According to PBE+D3(BJ), HfSn4S10 [C2/m, No. 12] has a hole mass (harmonic mean over directions) of 0.504 m_e.
At the DFT (PBE) level, HfNbZrTiO8 [I-4, No. 82] (remark: doubtful: the cell and its end members may not have kept one structure) shows an energy of mixing from Hf2ZrTiO8 and Nb2ZrTiO8 in the I-42m structure of -3.119 meV/atom.
According to DFT (PBEsol), Br substituting for Se in Cu2ZnSnSe4 [I-42m] (1 in 16) has a lattice constant a of 5.708 Å, a lattice constant c of 11.33 Å, a mean distance from the doped site to its 4 nearest neighbours of 2.677 Å and a change in volume per atom of 1.482 %.
At the DFT (PBEsol) level, the (10-10) surface of HfN [P63/mmc] (10.8 Å film) shows a surface energy of 2.45 J/m2.
According to DFT (PBE), a N-for-O substitution (N_O) in AgO [P42/mmc, No. 131] (1 in 16) has a lattice constant a of 3.286 Å, a lattice constant c of 5.549 Å, a mean distance from the doped site to its 4 nearest neighbours of 2.101 Å and a change in volume per atom of -0.634 %.
According to PBE+D3(BJ), Sc4Sb3AsSe8Te4 [R3m, No. 160] has a volume of 25.7 Å³/atom.
At the DFT (PBEsol) level, a Cd-for-Ag substitution (Cd_Ag) in Na3AgIn2 [Fd-3m, No. 227] (1 in 4) shows a substitution energy of 0.04 eV.
At the DFT (PBEsol) level, the (11-20) surface of CuPt-ordered AlGaAs2 [R3m] (6.0 Å film) shows an electron affinity of 5.01 eV.
At the HSE06@PBE level, the (110) AlAs surface (16.1 Å film) shows an electron affinity of 4.03 eV. In the lab, AlAs (zincblende, F-43m) shows an electron affinity of 3.51 eV (298 K).
At the DFT (LDA) level, Cd3Mg3S4Se2 [P3m1] shows a hole mass (harmonic mean over directions) of 0.475 m_e.
At the HSEsol level, a 2D form of CrOCl [Pmmn, No. 59] (2 layers) shows a calculated band gap of 3.24 eV. Experiment gives bulk CrOCl (Pmmn) a band gap of 3.2 eV.
At the DFT (PBE) level, Mg3Cd3TeS5 [P31m] shows a hole mass (harmonic mean over directions) of 0.463 m_e and an energy of mixing from MgCdS2 and MgCdTe2 in the P3m1 structure of 10.29 meV/atom.
At the DFT (PBE) level, Ge shows a density of states within about 0.4 eV of the Fermi level of 0.044 states/eV per atom, a shear modulus (Hill average) of 44.34 GPa, a Young's modulus (Hill average) of 106.8 GPa, an elastic constant C11 of 104.7 GPa, an elastic constant C12 of 38.01 GPa and an elastic constant C44 of 53.68 GPa. Experiment gives Ge (Fd-3m) a shear modulus of 54.6 GPa, a Young's modulus of 132 GPa, a C11 of 129 GPa (single crystal, 300 K), a C12 of 48 GPa (cubic, single crystal, 298 K) and a C44 of 67.1 GPa (at room temperature, by ultrasonic waves, on a single crystal).
At the DFT (LDA) level, a 2D form of ZrSn3S8 [P2/m, No. 10] (1 layer) (remark: doubtful: it includes the strain energy of another functional's geometry) shows a formation energy of -0.73 eV/atom.
According to SevenNet-0 (machine-learned potential), Cu2NiSn [P21/m, No. 11] has a shear modulus (Hill average) of 20.31 GPa, a Young's modulus (Hill average) of 57.87 GPa, a Poisson's ratio (Hill average) of 0.424, a longitudinal speed of sound in a polycrystal of 4.104 km/s, a transverse speed of sound in a polycrystal of 1.487 km/s and an elastic Debye temperature of 209.8 K.
According to PBE+D3(BJ), a 2D form of As2S3 [P21/c, No. 14] (1 layer) has a calculated band gap of 2.00 eV. As measured, bulk As2S3 (monoclinic, P21/c) has a band gap of 2.5 eV.
According to DFT (PBEsol), the neutral Be vacancy (V_Be) (10-fold site) in Be12Ti [C2/m, No. 12] (26-atom cell) has a density of states within about 0.4 eV of the Fermi level of 0.222 states/eV per atom.
At the PET-OMat-S (machine-learned potential) level, an Al-for-Si substitution (Al_Si) (site 4 of 7) in Ge5Si7 [P3m1, No. 156] (1 in 21) shows a substitution energy of 0.43 eV.
According to PBE+D3(BJ), LaOI [P4/nmm, No. 129] has a volume of 25.6 Å³/atom. When LaOI (P4/nmm) is measured, the volume is 26.12 Å³/atom (diffraction).
According to r²SCAN+rVV10, a sheet of C [R-3m] (5 layers) has a cleavage energy of 0.36 J/m2.
According to DFT (PBEsol), the (110) surface of MgZnHF3 [Cmcm] (13.5 Å film) has a surface energy of 0.56 J/m2.
According to AM05, KFe2As2 [I4/mmm, No. 139] has a magnetic moment of 0.29 μB/atom.
According to DFT (PBE), a Zn-for-Al substitution (Zn_Al) (site 2 of 4) in kyanite (Al2SiO5) [P-1, No. 2] (1 in 8) has a net spin moment of the cell of 0.998 μB and a largest spin moment on one atom of 0.248 μB.
According to DFT (PBEsol), the (100) Ga2AlAsSb2 surface [Imm2, No. 44] (8.5 Å film) has a calculated band gap of 0.51 eV.
According to DFT (PBE), the (10-10) TiN surface [P63/mmc, No. 194] (10.1 Å film) has a density of states within about 0.2 eV of the Fermi level of 0.417 states/eV per atom.
At the MACE-MPA-0+D3(BJ) (machine-learned potential) level, BaSrZr2O6 [I-42m, No. 121] shows a formation energy of -3.47 eV/atom.
At the DFT (LDA) level, Zn2HfO4 [I41/amd, No. 141] shows a calculated widest gap near the Fermi level of 2.783 eV and a calculated gap between filled and empty levels of 2.783 eV.
At the BLYP+D3(BJ) level, the neutral Al vacancy (V_Al) in Ga2Al2SnO8 [C2/m, No. 12] (39-atom cell) shows a net spin moment of the cell of 3 μB and a largest spin moment on one atom of 0.618 μB.
At the PET-OMAD-S (machine-learned potential) level, In2GaAlSb3As [Cm, No. 8] shows a volume of 30.0 Å³/atom.
According to GLLB-SC, orthorhombic GeS [Pnma, No. 62] has a calculated band gap of 1.90 eV. Experimentally, it has a band gap of 1.65 eV (orthorhombic, direct).
According to DFT (PBEsol), the (001) MgO surface (10.4 Å film) (remark: doubtful: it includes the strain energy of another functional's geometry) has a surface energy of 0.95 J/m2. When it is measured, the surface energy is 1.2 J/m² ((001) face, extrapolated to 0 K).
According to DFT (LDA), the (100) GeSi3 surface [Fmm2, No. 42] (7.8 Å film, hydrogen-capped) has an ionization potential of 4.68 eV.